Simulation summary

## tetragonal U3Si
DFT-LDA results
a: 5.871 angstrom
c-axis lattice parameter: 8.388 angstrom
measured: a = 6.029, c = 8.697 Å (U3Si type, body-centered tetragonal)

## AgBiP2S6 (space group P-1)
PBE0 results
remark: it relaxed far from the starting structure
theoretical energy gap: 2.81 eV
measured: band gap 1.7 eV (powder, 295 K, diffuse reflectance)